With r2SCAN, we obtain for NaSn in I4_1/amd, tetragonal a net moment of 0.00 μB per atom. With r2SCAN, we obtain for LiSc5S8 in C2/m, monoclinic a net moment of 0.00 μB per atom. Calculations on Mg2VF6 in P4_2/mnm, tetragonal with r2SCAN+U (remark: the magnetic order is undecided) yield a net moment of 0.33 μB per atom. With r2SCAN, we obtain for WRe2Ni2Os in Pmma, orthorhombic a net moment of 0.00 μB per atom. With r2SCAN, we obtain for Zr5MnAl3 in P63/mcm a net moment of 0.00 μB per atom. With r2SCAN+U, we obtain for NaFeO2 in P6_3mc, hexagonal a net moment of 0.00 μB per atom. Experiment gives NaFeO2 (R-3m) a saturation moment per atom of 1.25 μB (in a saturating field, pulsed-field magnetization to 25 T). Calculations on Lu2HfN3Cl in P-6m2, hexagonal with r2SCAN+rVV10 yield a net moment of 0.00 μB per atom. Calculations on Ca4Au5Cd3 in Pm, monoclinic with r2SCAN yield a net moment of 0.00 μB per atom. With r2SCAN+U, we obtain for Co2F5 in C2, monoclinic (remark: the magnetic order is undecided) a net moment of 0.57 μB per atom. With r2SCAN, we obtain for Fe2Ru(CN)6 in P-31m, trigonal a net moment of 0.00 μB per atom. With HSEsol, we obtain for CaAs in P-62m, hexagonal a net moment of 0.00 μB per atom. With r2SCAN, we obtain for MgNi2H6 in P6/mmm a net moment of 0.00 μB per atom.